tetragonal Al2LuO6Y in I-42m, No. 121, P = 20 GPa by PET-OMat-S (machine-learned potential) → volume per atom 9.3 A^3/atom
rhombohedral AsBiGaIn in R3m, No. 160, at the lattice parameters of GaInAsSb by PET-MAD-S 1.6 (machine-learned potential) (remark: without LO-TO splitting) → ω_max(Γ) 250 1/cm
orthorhombic HfNTi in Pmn21, No. 31 by PET-OMat-S (machine-learned potential) → compression modulus 189 GPa
rhombohedral BrILi2 in R3m, No. 160 by PBEsol (remark: without LO-TO splitting) → ω_max(Γ) 353 1/cm
Pt5Ni3Si8 in Pm, at 4.5 GPa by PBEsol → DOS near EF (about ±0.4 eV) 0.279 states/eV per atom
baddeleyite-type hafnium(IV) oxide, -0.75% isotropic strain within the (001) plane by HSE06@PBE → theoretical minimum direct band gap 6.002 eV; vs expt.: unstrained HfO2 (monoclinic, P21/c): smallest direct gap 5.61 eV (powder, 300 K, diffuse reflectance)
trigonal Cd2ClP in P3m1, No. 156 by PBE → lowest zone-center optical phonon frequency (negative if imaginary) 33.57 1/cm
trigonal Mo3N4Nb in P-3m1, No. 164 by PET-MAD-S 1.6 (machine-learned potential) → Debye temperature derived from elastic moduli 679.6 K
tetragonal Au2Mn in I4/mmm, No. 139, +0.8% isotropic strain within the (001) plane by PBEsol → strain along the (001) plane normal -1.030 %
CsLiPb2Br6 in P4/mmm by PBE+D3 (remark: doubtful: it includes the strain energy of another functional's geometry) → heat of formation -1.31 eV per atom
Co2ZrSi2 in I4/mmm by PBEsol (remark: without LO-TO splitting) → ω_max(Γ) 514 1/cm
nitrate of potash phase IV by LDA → a-axis length 5.880 Å, lattice constant b 5.263 Å, unit-cell parameter c 8.926 Å, theoretical density 2.431 g/cm3, mean NN distance 1.540 Å, minimum first-shell distance around O 1.252 Å; vs expt.: a = 6.431 Å (on the paper's own axes), density 2.1 g/cm³ (specific gravity)